Calculated properties

Calculations on Rb2MnF5Br in I4mm with DFT-PBEsol yield a mean atomic volume of 19.5 Å^3/atom.
With PET-OMAD-S+D3(BJ) (machine-learned potential), we obtain for YHBrI in P63mc (+1% uniaxial strain along [0001]) a mean atomic volume of 22.4 Å^3/atom.
Calculations on ZrAgIn in F-43m with DFT-r2SCAN yield a mean atomic volume of 22.6 Å^3/atom.
Calculations on Mg3Pt2Au in P4/mmm (+0.75% biaxial strain in the (110) plane) with DFT-HSE06 yield a mean atomic volume of 16.3 Å^3/atom.
Calculations on MgSiP2 in Pna21 with DFT-r2SCAN yield a mean atomic volume of 21.0 Å^3/atom. Experimentally, MgSiP2 (I-42d) has a volume of 20.65 Å³/atom (diffraction).
With MS0, we obtain for ZrRuGa in P-62m a mean atomic volume of 16.3 Å^3/atom.
With PET-OMat-S (machine-learned potential), we obtain for sulfuric anhydride in P6322 a mean atomic volume of 7.7 Å^3/atom. Experimentally, SO3 (Pna21) has a volume of 14.49 Å³/atom (diffraction).
With DFT-PBEsol, we obtain for rubidium hexafluorobromate(V) in R-3m (+1.5% biaxial strain in the (10-10) plane) a mean atomic volume of 17.3 Å^3/atom.
With DFT-r2SCAN, we obtain for NaAg2BiBr3Cl3 in P1 a mean atomic volume of 28.2 Å^3/atom.
With optB88-vdW, we obtain for boron antimonide in P42/mnm a mean atomic volume of 19.8 Å^3/atom.
Calculations on Mn2C in I4/mcm with PET-OMat-S (machine-learned potential) yield a mean atomic volume of 8.6 Å^3/atom.
Calculations on NaAg3SnSe4 in P-43m with DFT-r2SCAN yield a mean atomic volume of 30.0 Å^3/atom.
With PET-OMAD-S+D3(BJ) (machine-learned potential), we obtain for CClN in Pmmn a mean atomic volume of 19.1 Å^3/atom. When CClN (Pmmn) is measured, the volume is 21.63 Å³/atom (diffraction).
With vdW-DF3-opt2, we obtain for SiGe4C in P3m1 (at 3 GPa) a mean atomic volume of 18.3 Å^3/atom.
With vdW-DF3-opt1, we obtain for gamma-SrRh2As2 a mean atomic volume of 19.6 Å^3/atom.
Calculations on LiAgTe in F-43m with HSEsol yield a mean atomic volume of 23.0 Å^3/atom.
Calculations on stannite Cu2CdSiTe4 in I-42m (-3% uniaxial strain along [100]) with DFT-r2SCAN yield a mean atomic volume of 27.8 Å^3/atom.
Calculations on YRuO3 in Pnma with DFT-HSE06 yield a mean atomic volume of 11.4 Å^3/atom.
With DFT-r2SCAN, we obtain for MoNiCu in P-6m2 a mean atomic volume of 12.4 Å^3/atom.
With DFT-PBEsol, we obtain for KRhTe2 in R-3m a mean atomic volume of 27.4 Å^3/atom.
With AM05, we obtain for W2MoCr in Fm-3m a mean atomic volume of 14.5 Å^3/atom.
Calculations on Ga5As4Sb in R3m (at 3 GPa) with DFT-HSE06 yield a mean atomic volume of 23.1 Å^3/atom.
With MACE-MPA-0 (machine-learned potential), we obtain for CaCu2Sn2 in C2/m (-1% uniaxial strain along [001]) a mean atomic volume of 21.7 Å^3/atom.
Calculations on YbNi4Cd in F-43m with DFT-HSE06 yield a mean atomic volume of 14.2 Å^3/atom.